An As<sub>P</sub><sup>0</sup> center (next to 4 Al) in Al<sub>7</sub>GaP<sub>4</sub>As<sub>4</sub> in Pmm2, #25 (32-atom supercell, referenced to the pure elements) was studied in DFT-PBEsol (remark: doubtful: it includes the strain energy of another functional's geometry), where its formation energy equals 0.2 eV.
The (11-20) surface of ZnSiN2 in R3m (6.2 Å film) was studied in HSE06@PBE, where its calculated band gap equals 2.7 eV.
ilmenite-type MgSiO<sub>3</sub> was studied in DFT (LDA), where its volume equals 9 Å³ per atom. In experiments on it, the volume is 8.75 Å³/atom (diffraction).
Within PBE+D3(BJ), GeCrTe<sub>3</sub> in R-3, #148 is found to have a largest spin moment on one atom of 2.805 μB. As measured, GeCrTe3 (R-3) has an ordered moment of 3 μB (layered van der Waals crystal, ferromagnetic, single crystal, for Cr, 10 K, magnetization).
Al<sub>5</sub>PAs<sub>4</sub> in Imm2, #44 was studied in HSE06@PBE, where its calculated band gap equals 2.1 eV.
The (11-20) surface of Zn<sub>3</sub>SSe<sub>2</sub> in P3m1, #156 (8.0 Å thick film) was studied in HSE06@PBE, where its calculated band gap equals 3.0 eV.
Within PBE+D3(BJ), a two-dimensional (2D) nanosheet of MoSeTe in P2<sub>1</sub>/m, #11 (2-layer) is found to have a mean distance to the nearest neighbour of 2.603 Å, a height between the outermost atoms of 10.33 Å and a mean spacing of the layers of 6.600 Å.
Within DFT-r2SCAN, Na substituting for K in KAu4Sn2 in I4/mcm (1 in 4) is found to have a density of states within about 0.4 eV of the Fermi level of 0.336 states/eV per atom.
Within DFT-r2SCAN, InAlNSb in R3m, #160 (remark: doubtful) is found to have a density of states within about 0.4 eV of the Fermi level of 0.199 states/eV per atom.
The (1 1 0) surface of Cu in Fm-3m, #225 (6.3 Å thick film) was studied in DFT-PBEsol, where its surface energy equals 1.9 J/m². Experimentally, Cu (Fm-3m) has a mean surface energy of 1.725 J/m² (crystal-vapour).
An As<sub>Te</sub> center (site 3 of 4) in W<sub>3</sub>MoSe<sub>4</sub>Te<sub>4</sub> in Pm, #6 (substitution level 1/8) was studied in DFT (LDA) (remark: doubtful: it includes the strain energy of another functional's geometry), where its substitution energy equals 0.4 eV.
Within PBE+D3(BJ), the (1 1 0) surface of rock-salt KF (5.6 Å thick film) is found to have an ionization energy of 5.4 eV. As measured, KF (Fm-3m) has an ionisation energy of 10.44 eV (photoelectric threshold).
Ni<sub>2</sub>Cu<sub>5</sub> in C2/m, #12 was studied in vdW-DF-C09, where its formation energy equals 0.0 eV per atom.
An Ag<sub>Ni</sub> center in Hf<sub>2</sub>PtNiGe<sub>2</sub> in P-4m2, #115 (substitution level 1/4) was studied in DFT-PBEsol (remark: doubtful: it includes the strain energy of another functional's geometry), where its substitution energy equals 2.4 eV.
WAlBi in I4mm was studied in PET-MAD-S 1.6 (machine-learned potential) (remark: without LO-TO splitting), where its highest zone-center phonon equals 306 cm⁻¹.
Zr<sub>4</sub>Ge<sub>3</sub>Sn in P3m1, #156 (biaxially strained by +2.4% in the ordered crystal's own (0001) plane) was studied in DFT (LDA), where its density of states within about 0.4 eV of the Fermi level equals 0.790 states/eV per atom.